Simulation summary

[GGA-PBE] Ce2SnSiO8 [I-4m2], +1% biaxial strain in the (110) plane: calculated band gap = 1.34 eV
[GGA-PBEsol] zinc blende gallium arsenide [F-43m], (001) plane strained biaxially by +1.5%: calculated band gap = 0.17 eV; vs experiment: unstrained GaAs (cubic, F-43m): band gap 1.42 eV (direct)
[HSEsol] GeBi2SeTe3 [Imm2] (remark: doubtful: the gap is so narrow that the bands may be crossed or inverted): calculated band gap = 0.14 eV
[r2SCANh] hexagonal lutetium oxide: calculated band gap = 5.47 eV; vs experiment: Lu2O3 (Ia-3): band gap 5.5 eV
[HSE06@PBE] hexagonal lanthanum oxide, uniaxial [0001] strain of +2%, laterally clamped (remark: doubtful): calculated band gap = 5.83 eV; vs experiment: unstrained La2O3 (P-3m1): band gap 5.9 eV
[PBE0@PBE] MgSn5O6 [Cm]: calculated band gap = 1.86 eV
[GGA-PBEsol] Sn2HfGeP4 [Cm]: calculated band gap = 0.35 eV
[PBEsol0] cubic lithium bismuthide, uniaxial strain ε = -0.75% along [111]: calculated band gap = 1.35 eV; vs experiment: unstrained Li3Bi (Fm-3m): band gap 0.7 eV (thermal gap)
[HSE] YAl2InN4 [P2/m]: calculated band gap = 2.63 eV
[HSE06@PBE] ordered GaAs0.8Sb0.2 [Cm], uniaxial strain ε = +4.5% along [010]: calculated band gap = 0.21 eV
[HSE06@PBE] Sn3Ge5Se7Te [Pm], applied [100]–[010] shear of +1.8% (remark: doubtful: the k-points may have missed a band edge, or a crossing of bands): calculated band gap = 1.00 eV
[RPBE] SiO2 [Cc]: calculated band gap = 5.73 eV; vs experiment: SiO2 (P3121): band gap 8.6 eV (XPS valence edge plus core-level electron energy loss onset)
[GGA-PBE] alpha-nickel(II) sulfide [P6_3/mmc], applied [11-20]–[1-100] shear of +1.2%: calculated band gap = 0.00 eV; vs experiment: unstrained NiS (hexagonal NiAs-type, low-temperature phase, P63/mmc): band gap 0.15 eV (single crystal, optical reflectivity)
[GGA-PBE] SnPtS2Se2 [P3m1], applied [11-20]–[0001] shear of +2.25%: calculated band gap = 0.00 eV
[MS2] Ru2Co3Au3 [P4mm], uniaxial strain ε = +2% along [100]: calculated band gap = 0.00 eV
[HSE06+D3(BJ)] Sn4Ge3Si5 [Cm], (100) plane strained biaxially by +3% (remark: doubtful: the step to a band edge, which was taken from another method's bands, may not hold here): calculated band gap = 0.00 eV